Computed values

DFT-PBEsol gives MnCrF4 in Cmmm a density of 4.051 g/cc, an average distance from each atom to its closest neighbor of 2.023 Å, an a-axis length of 6.642 Å, a lattice parameter b of 6.719 Å, a c-axis lattice parameter of 3.361 Å and a mean bond length between the Cr site and its 6 nearest neighbours of 2.071 Å. DFT (LDA) gives yttrium indium oxide (YInO3) in R3c a directionally averaged hole effective mass (harmonic mean) of 2.005 m0. DFT (LDA) predicts that B2 ruthenium aluminide (-1.2% equibiaxial strain in (001)) has a theoretical VBM–CBM gap of 0.0 eV. Experimentally, unstrained RuAl (Pm-3m) has a band gap of 0 eV (metallic, no gap). hybrid DFT (HSE06) gives Pb3Zn3SSe5 in P3m1 a theoretical VBM–CBM gap of 0.7 eV. DFT (r2SCAN) predicts that Pb4SSeTe2 in Pmm2 (+1.6% (010) biaxial strain, out-of-plane dimension fixed) has a directionally averaged hole effective mass (harmonic mean) of 0.139 m0. PET-MAD-S 1.6 (machine-learned potential) gives Tl2Pb2CuO6 in I4/mmm a volume of 15 A^3/atom. SevenNet-0+D3(BJ) (machine-learned potential) predicts that LaBiGa2O6 in R3 has a heat of formation of -2.2 eV per atom. MACE-MPA-0 (machine-learned potential) predicts that MnFeNi in Imm2 (+2.4% (001) biaxial strain, out-of-plane dimension fixed) has a strain energy per atom of 11.97 meV per atom and an average in-plane stress (tensile positive) of 6.688 GPa.